First-principles data

Q: What does DFT-PBEsol give for rhombohedral LaNi₂In (space group No. 166)?
A: The mean atomic volume is 19.4 A^3/atom.

As measured, AuAl2 (Fm-3m) has a volume of 18.00 Å³/atom (diffraction).
Q: What does DFT-r2SCAN give for purple plague (AuAl₂) (space group No. 225)?
A: The mean atomic volume is 18.1 A^3/atom.

Task: estimate the HSE06+D3 result for CH3Cl (space group Cmc21).
Answer: mean atomic volume 12.3 A^3/atom

Task: estimate the DFT-HSE06 result for tetragonal Zr₂Pt₂GaSb (space group No. 122) (at 4 GPa).
Answer: mean atomic volume 20.0 A^3/atom

Q: What does DFT-HSE06 give for monoclinic Ba₄PtP (space group No. 10) (ε_biax = -1% in the (010) plane)?
A: The mean atomic volume is 48.1 A^3/atom.

Task: estimate the DFT-HSE06 result for BeAg2SnTe4 (space group I-42m).
Answer: mean atomic volume 30.3 A^3/atom

Q: What does DFT-r2SCAN give for tetragonal Mg₂SeTe (space group No. 122)?
A: The mean atomic volume is 29.7 A^3/atom.

Task: estimate the MACE-MPA-0 (machine-learned potential) result for Gd3NiAg2 (space group P4/mmm).
Answer: mean atomic volume 23.3 A^3/atom

Q: What does Tersoff (force field) give for tetragonal Si₇C (space group No. 115) (at 5 GPa)?
A: The mean atomic volume is 16.4 A^3/atom.

Task: estimate the MS1 result for rhombohedral Y₂CS (space group No. 160) (ε_biax = -2.25% in the (112̄0) plane).
Answer: mean atomic volume 18.7 A^3/atom

Task: estimate the PET-OMAD-S (machine-learned potential) result for rhombohedral Hg₄STe₃ (space group No. 160).
Answer: mean atomic volume 32.2 A^3/atom

Q: What does PET-OMAD-S (machine-learned potential) give for cubic ScPdAs (space group No. 216)?
A: The mean atomic volume is 18.5 A^3/atom.